Simulation summary

S1 Se1 W1 in R3m, no. 160, freestanding sheet, 2-layer slab by PBE+D3(BJ) (remark: doubtful) => ionization potential 4.26 eV
Ga2 In2 S3 Se1 in P3m1, no. 156, +1.5% biaxial strain in the (0001) plane by HSE06@PBE => calculated widest gap near the Fermi level 1.298 eV, calculated gap between filled and empty levels 1.298 eV
C1 N1 Ti2 in R-3m, no. 166, (11-20)-oriented surface, slab thickness = 7.5 Å by PBEsol => calculated band gap 0.00 eV
ε-InSe in P-6m2, no. 187, freestanding sheet, 3-layer slab by rSCAN => calculated band gap 1.13 eV [expt.: InSe (P-6m2): optical gap 1.9 eV (film, 2 layers, 300 K, photoluminescence)]
Mo1 W1, (001) thin film, ~9 Å thick ({110} of the parent cubic lattice), outermost Mo replaced by Ta by LDA => work function 5.29 eV
rock-salt YAs in Fm-3m, no. 225, (001)-oriented surface, slab thickness = 17.5 Å by r²SCAN => density of states within about 0.2 eV of the Fermi level 0.053 states/eV per atom
Al1 Ga1 In2 N4 in Pm, no. 6 by LDA => shear modulus (Hill average) 80.81 GPa, Young's modulus (Hill average) 209.4 GPa, energy of mixing from InGaN2 and InAlN2 in the Pmn21 structure 1.189 meV/atom, Poisson's ratio (Hill average) 0.296, Vickers hardness (empirical estimate) 12.20 GPa, longitudinal speed of sound in a polycrystal 6.680 km/s
Ba1 Ca1 Hf1 O6 Zr1 in I-4, no. 82 by MACE-MPA-0 (machine-learned potential) => highest zone-centre vibration of the computed cell 758.5 cm⁻¹
Si4C in R3m, (11-20) surface, 7.0 Å film by r²SCAN => mean distance to the nearest neighbour 2.085 Å, distance between the film's outermost nuclei 6.665 Å, shortest distance between two atoms 1.794 Å
α-CuInSe2, (110)-oriented surface, slab thickness = 8.2 Å by LDA => calculated smallest direct gap 0.611 eV [expt.: bulk CuInSe2 (chalcopyrite, I-42d): band gap 1.04 eV]
Al3 As4 In1 in Cm, no. 8, (010)-oriented surface, slab thickness = 10.2 Å by PBEsol => mean distance to the nearest neighbour 2.465 Å, distance between the film's outermost nuclei 8.920 Å, shortest distance between two atoms 2.417 Å
CrFeO3 in R32, Mn substituting for Cr, 1 in 8 by PW91+U => net spin moment of the cell 1 μB, largest spin moment on one atom 4.272 μB
Hg2 La1 in P6/mmm, no. 191, (11-20)-oriented surface, slab thickness = 5.0 Å by r²SCAN+D4 => work function 3.61 eV
Cu2 Nb1 Ru5 Ta6 in Pm, no. 6, neutral copper-on-ruthenium antisite (CuRu) (site 5 of 5), pure-element reservoirs, 28-atom supercell by PBEsol => formation energy 1.17 eV
Bi1 Sb1 Se1 Te2 in R3m, no. 160, freestanding sheet, 1L by PBE+D3(BJ) => formation energy -0.16 eV/atom
ThCr2Si2-type BaRh2As2, (101)-oriented surface, slab thickness = 3.8 Å by r²SCAN+rVV10 => density of states within about 0.2 eV of the Fermi level 1.083 states/eV per atom
CdI2-type MgI2, freestanding sheet, 1L by PBE+D3(BJ) => electron effective mass 0.39 m_e
Co1 Nb1 Pt1 Si2 in I-4m2, no. 119 by PBE (remark: doubtful) => density of states within about 0.4 eV of the Fermi level 0.631 states/eV per atom
Cl6 Cs1 Pt1 Rb1 in F-43m, no. 216 by RPBE => transverse speed of sound in a polycrystal 1.288 km/s, elastic Debye temperature 134.6 K
Mo3 S8 Ta1 in P-6m2, no. 187 by r²SCAN+D3(BJ) => formation energy -1.09 eV/atom
B1 Mn2 in I4/mcm, no. 140, (101)-oriented surface, slab thickness = 6.4 Å by PBE (remark: doubtful) => surface energy 3.51 J/m2
Ir1 Ni1 Si2 in Pmn21, no. 31, (100)-oriented surface, slab thickness = 3.5 Å by PBE => mean distance to the nearest neighbour 2.245 Å, distance between the film's outermost nuclei 1.814 Å, shortest distance between two atoms 2.223 Å
Mg5 O6 Zn1 in C2/m, no. 12, copper-on-magnesium substitution (CuMg) (site 2 of 3), 10% Cu-doped by LDA => net spin moment of the cell 1 μB, largest spin moment on one atom 0.562 μB
Ge2 Hf1 Si2 Ti1 in C2, no. 5 by r²SCAN (remark: doubtful: it includes the strain energy of another functional's geometry) => formation energy -0.41 eV/atom
brookite TiO2, (010)-oriented surface, slab thickness = 13.9 Å by LDA => ionization potential 8.07 eV [expt.: TiO2 (phase not stated): ionisation energy 7.3 eV]
Al2 Ga1 In1 O6 in Cm, no. 8 by PBE => formation energy -2.32 eV/atom
In1 N4 Sc1 Y2 in C2/m, no. 12 by PBE => calculated widest gap near the Fermi level 0.896 eV, calculated gap between filled and empty levels 0.896 eV
CoNiGeSi in P21/m by PBEsol => formation energy -0.47 eV/atom
CdCl2-type CoCl2 in R-3m, no. 166 by rVV10 => largest spin moment on one atom 2.505 μB [expt.: ordered moment 3.1 μB (rhombohedral, for Co, neutron diffraction)]
Cd3 Se1 Te3 Zn1 in R3m, no. 160, neutral tellurium-on-zinc antisite (TeZn), pure-element reservoirs, 32-atom supercell by PBEsol => formation energy 2.20 eV
Ag1 Au3 Cd4 Sb4 in P-43m, no. 215 by PBE => density 9.117 g/cm³, mean distance to the nearest neighbour 2.887 Å, lattice constant a 6.678 Å, mean distance from Au to its 8 nearest neighbours 2.891 Å, mean distance from Ag to its 8 nearest neighbours 2.893 Å
SnSiGe2 in R3m, Sb substituting for Si (site 2 of 2), 1 in 8 by r²SCAN (remark: doubtful: it includes the strain energy of another functional's geometry) => substitution energy 0.49 eV